DFT (r2SCAN) gives HfTi5Mo2Ga4 (C2/m) (+0.8% biaxial strain in the (001) plane) a largest Hf–ligand distance in the first coordination shell of 3.441 angstrom and a strain component in the direction normal to (001) of -0.547 %. SOGGA gives orthorhombic BaMgS2 (Cmcm, no. 63) a ΔE_f of -1.73 eV per atom. DFT (r2SCAN) predicts that tetragonal CaHfIr2Zr (I-4m2, no. 119) has a density of 10.40 g/cm3, a mean nearest-neighbour distance of 2.786 angstrom, a mean interatomic distance between hafnium and its 4 nearest neighbouring atoms of 2.683 angstrom and a mean interatomic distance between zirconium and its 4 nearest neighbouring atoms of 2.683 angstrom. r2SCAN+D3(BJ) gives tetradymite-type Sb2SeTe2 (P = 2 GPa) an average volume per atom of 29.3 A^3/atom. Experiment gives Sb2SeTe2 (R-3m) at ambient pressure a volume of 30.32 Å³/atom (302 K, diffraction). r2SCAN+rVV10 gives cubic AgHfPdZn (F-43m, no. 216) an average volume per atom of 16.4 A^3/atom. DFT (r2SCAN) predicts that tetragonal CuPS3 (P4_2/mnm, no. 136) (+3.6% uniaxial deformation along [001], cell otherwise fixed) has a mean nearest-neighbour distance of 2.108 angstrom, a shortest bond length from S to its first coordination sphere of 2.031 angstrom and a largest S–ligand distance in the first coordination shell of 2.312 angstrom. DFT (r2SCAN) predicts that cubic calcium difluoride (+1% equibiaxial strain in (110)) has an energy difference ΔE with respect to the unstrained lattice of 1.264 meV atom⁻¹ and an average in-plane stress (tensile positive) of 1.488 GPa. mBJ gives monoclinic FH3Lu4O4 (Pm, no. 6) a calculated electronic band gap of 5.57 eV. DFT (r2SCAN) gives trigonal C2Si2VW3 (P3m1, no. 156) (keeping the W3TiC2Si2 lattice) a DOS near E_F (about ±0.2 eV) of 0.512 states/eV per atom. HISS gives monoclinic Al3AsIn3P5 (Cm, no. 8) a calculated minimum vertical band gap of 2.634 eV and a hole effective mass (harmonic mean over directions) of 0.350 m_e. DFT (PBEsol) gives orthorhombic B2C2Ca (Pnnm, no. 58) an average volume per atom of 10.8 A^3/atom. HISS predicts that tetragonal AgCu5 (P4/mmm, no. 123) has a lowest optical phonon frequency at Γ (imaginary shown as negative) of 74.00 cm-1. DFT (PBEsol) predicts that triclinic silver(II) sulphate (AgSO4) (P-1, no. 2) ((010) in-plane biaxial strain of +3%, no out-of-plane cell relaxation) (remark: without LO-TO splitting) has a highest optical phonon frequency at Γ of 1075 cm-1. In experiments on unstrained AgSO4 (beta, monoclinic CuSO4-related, P21/c), the highest zone-centre phonon is 1184 cm⁻¹ (powder, Raman spectroscopy). hybrid DFT (HSE06) gives rhombohedral barium carbodiimide (BaCN2) (R-3m, no. 166) an average volume per atom of 20.4 A^3/atom. r2SCAN+SOC gives triclinic GePt5 (P-1, no. 2) a DOS near E_F (about ±0.4 eV) of 0.773 states/eV per atom. MACE-MPA-0+D3(BJ) (machine-learned potential) gives tetragonal AgInMn2Te4 (I-42m, no. 121) (remark: without LO-TO splitting) a highest optical phonon frequency at Γ of 180 cm-1. DFT (PBEsol) predicts that tetragonal GdOSe2Te (P4/nmm, no. 129) (+2.4% [100]/[001] shear strain) (remark: without LO-TO splitting) has a highest optical phonon frequency at Γ of 442 cm-1. rVV10+SOC gives trigonal Hf2S3Se3V (P3m1, no. 156) a DOS near E_F (about ±0.2 eV) of 0.244 states/eV per atom, a maximum local spin moment of 1.233 μB and a largest single-atom μ_orb (magnitude) of 0.017 μB. EAM (force field) predicts that tetragonal Fe2TaZr (P4/mmm, no. 123) (remark: without LO-TO splitting) has a highest optical phonon frequency at Γ of 236 cm-1. hybrid DFT (HSE06) gives monoclinic As3Hf2Mg2P (Pm, no. 6) a ΔE_f of -0.94 eV per atom. hybrid DFT (HSE06) gives rhombohedral CdHgS2 (R3m, no. 160) (P = 1.5 GPa) a calculated electronic band gap of 1.06 eV. SevenNet-0+D3(BJ) (machine-learned potential) gives hexagonal AgCaSb (P6_3mc, no. 186) an average volume per atom of 24.0 A^3/atom. When AgCaSb (Pnma) is measured, the volume is 24.75 Å³/atom (diffraction). HSE12s gives B2 HfRh a DOS near E_F (about ±0.2 eV) of 0.733 states/eV per atom and an average Fermi velocity of 6.562 10⁵ m/s. DFT (LDA) gives tetragonal AgAu3Cu2 (P4/mmm, no. 123) a calculated electronic band gap of 0.00 eV.